When SnPbHf2O6 (Amm2) is calculated with PBEsol, the formation enthalpy is -2.65 eV/atom.
When In2GaAlS6 (R3, #146) is calculated with PBEsol, the formation enthalpy is -0.68 eV/atom.
When InGa2AlSb4 (Pmm2, #25) is calculated with r2SCAN, the lattice constant a is 4.416 Å, the b-axis lattice constant is 4.420 Å, the unit-cell parameter c is 12.50 Å, the D_calc is 5.228 g cm⁻³, the average nearest-neighbor distance ⟨d_NN⟩ is 2.689 Å and the shortest In nearest-neighbour distance is 2.801 Å.
When thortveitite-type In2Ge2O7 (C2/m) (+5.4% shear strain between [100] and [010]) is calculated with PBEsol, the directional harmonic mean hole mass ⟨1/m_h*⟩⁻¹ is 1.184 mₑ, the strain energy E_s is 5.720 meV atom⁻¹ and the shear stress σ_s is 2.598 GPa.
When ScIn3O6 (R3, #146) is calculated with SevenNet-l3i5 (machine-learned potential), the lowest Γ-point phonon frequency excluding acoustic modes (imaginary reported as negative) is 125.9 cm⁻¹.
When rutile hafnium dioxide is calculated with LDA, the V/N is 12.2 Å³ per atom. In experiments on HfO2 (P21/c), the volume is 11.53 Å³/atom (diffraction).
When cubic SrRuO3 (Pm-3m) is calculated with WC, the density of states N(E) averaged over approximately E_F ± 0.2 eV is 0.639 states/eV per atom, the spin polarisation of the electronic states near the Fermi level is 8.20 % and the largest local spin magnetic moment μ_spin is 0.856 μB. Experiment gives SrRuO3 (Pnma) an ordered moment of 1.4 μB (for Ru, neutron powder diffraction).
We ran PBE+U on MnZnO2 (Pmc21) and found that its magnetization M is 1.25 μB/atom.
We ran PBE+D3(BJ) on B4AsSb3 (Amm2, #38) and found that its V/N is 17.0 Å³ per atom.
We ran HSE06@PBE on Ga3NO3 (P6_3/m, #176) (-1.2% isotropic strain within the (10-10) plane) and found that its theoretical direct band gap is 1.467 eV.
When CdTi4P4S (I4/mmm, #139) is calculated with PBEsol, the density of states N(E) averaged over approximately E_F ± 0.2 eV is 0.753 states/eV per atom.
We ran B3LYP on YTlS2 (P6_3/mmc, #194) and found that its theoretical band gap E_g is 2.51 eV.
We ran vdW-DF2 on layered lithium cobaltate (R-3m, #166) (+3% isotropic strain within the (0001) plane) and found that its strain energy E_s is 17.17 meV atom⁻¹ and its mean biaxial stress (tension positive) is 9.940 GPa.
We ran r2SCAN on NaHSO4 (sodium bisulphate) (P2_1/c, #14) and found that its average distance from the S site to its 4 nearest neighbors is 1.485 Å.
We ran PBE+D3(BJ) on Mo2S2SeTe (P3m1, #156) (+1.5% isotropic strain within the (0001) plane) (remark: without LO-TO splitting) and found that its top zone-centre optical mode is 421 cm⁻¹.
When MgCdPb2O4 (Pm) is calculated with PBE, the lowest Γ-point phonon frequency excluding acoustic modes (imaginary reported as negative) is 45.60 cm⁻¹, the orientationally averaged electronic relative permittivity ε_r,∞ is 4.758 and the long-wavelength index of refraction (isotropic average) is 2.181.